First-principles data

In the lab, FePd (P4/mmm) shows an ordered moment of 3.01 μB (for Fe, extrapolated from room temperature to 0 K, by neutron diffraction). When FePd in Pm-3m is calculated with rev-vdW-DF2 (remark: not the ground state), the largest spin moment on one atom is 3.029 μB.
We ran GW (G₀W₀@PBE) on trigonal B3PSb2 in P3m1, No. 156 (+2% biaxial strain in the (0001) plane) and found that its calculated smallest direct gap is 1.152 eV.
We ran rev-vdW-DF2 on monoclinic Mo2SeTe3 in Pm, No. 6 and found that its calculated band gap is 0.0 eV.
Experiment gives SrTiO3 (Pm-3m) a bulk modulus of 174.1 GPa (adiabatic). We ran PBEsol on cubic perovskite SrTiO3 and found that its bulk modulus is 185 GPa.
When trigonal CdHg2STe2 in P3m1, No. 156 is calculated with MACE-MPA-0 (machine-learned potential) (remark: without LO-TO splitting), the highest zone-center phonon frequency is 231 cm⁻¹.
We ran PBE+D3(BJ) on trigonal HfZrS4 in P-3m1, No. 164 (-2.4% biaxial strain in the (0001) plane) and found that its strain normal to the (0001) plane is 0.847 %.
In experiments on unstrained Al2Cu (I4/mcm), the volume is 14.96 Å³/atom (diffraction). When theta-Al2Cu in I4/mcm, No. 140 (+2% biaxial strain in the (001) plane) is calculated with PET-OMat-S (machine-learned potential), the volume is 15 Å³ per atom.
When Ba2Hf2N3F3 in P4mm is calculated with PBE, the formation energy is -2.2 eV per atom.
We ran PBE on orthorhombic LiCaAlP2 in Pmmm, No. 47 (-2.25% biaxial strain in the (001) plane) and found that its calculated band gap is 0.0 eV.
We ran PBE+U on hexagonal Cs2VGe3O9 in P6_3/m, No. 176 and found that its largest spin moment on one atom is 1.010 μB.
We ran PW91 on hexagonal Ti3Pt3GeSi2 in P-6, No. 174 (on the lattice of Ti3Co3GeSi2) and found that its calculated band gap is 0.0 eV.
We ran HSE06 on orthorhombic AgAuS in Cmcm, No. 63 and found that its calculated band gap is 0.8 eV.
We ran PBE on rhombohedral Ge3Si3C2 in R3m, No. 160 and found that its density of states within about 0.2 eV of the Fermi level is 0.157 states/eV per atom.
In the lab, unstrained BaTiO3 (Amm2) shows a highest zone-centre phonon of 532 cm⁻¹ (Raman scattering). When orthorhombic BaTiO3 in Amm2, No. 38 (-2.4% biaxial strain in the (100) plane) is calculated with revPBE (remark: without LO-TO splitting), the highest zone-center phonon frequency is 541 cm⁻¹.
We ran r²SCAN on orthorhombic Ga2AlAsSb2 in Imm2, No. 44 and found that its formation energy is -0.3 eV per atom.
When monoclinic Hg4GeS6 in Cc, No. 9 is calculated with rSCAN, the volume is 24 Å³ per atom.
As measured, AgInTe2 (I-42d) has a longitudinal speed of sound of 3.159 km/s (diamond-like, ceramic, ultrasonic resonance interference), a transverse speed of sound of 1.5 km/s (at room temperature, by ultrasonic pulse-echo, on a polycrystal) and a Debye temperature of 155.9 K (extrapolated to 0 K). When tetragonal AgInTe2 in I-42d, No. 122 is calculated with PBEsol, the elastic constant C44 is 20.20 GPa, the Poisson's ratio (Hill average) is 0.353, the longitudinal speed of sound in a polycrystal is 3.257 km/s, the transverse speed of sound in a polycrystal is 1.552 km/s and the elastic Debye temperature is 162.0 K.
We ran PBE on monoclinic Li2VCrO4 in C2/m, No. 12 (+3% uniaxial strain along [001]) and found that its net magnetic moment is 0.0 μB per atom.
We ran MACE-MPA-0 (machine-learned potential) on monoclinic In2GaAl2P5 in Cm, No. 8 (-1% biaxial strain in the (001) plane) and found that its volume is 23 Å³ per atom.
When orthorhombic MgHgH3F in Amm2, No. 38 (at 8 GPa) is calculated with PBEsol, the calculated smallest direct gap is 0.778 eV.
When Sn3GeO8 in Pmmm (-1% biaxial strain in the (001) plane) is calculated with PET-OMat-S (machine-learned potential), the volume is 12 Å³ per atom.
When cubic NiGe in P2_13, No. 198 is calculated with WC, the density of states within about 0.2 eV of the Fermi level is 0.389 states/eV per atom.
We ran PET-OMAD-S (machine-learned potential) on cubic Rb2SiF6 (-0.5% uniaxial strain along [001]) and found that its volume is 17 Å³ per atom.
In experiments on unstrained KI (Fm-3m), the volume is 44.09 Å³/atom (diffraction). We ran PBEsol on B2 KI (+1.6% biaxial strain in the (110) plane) and found that its volume is 39 Å³ per atom.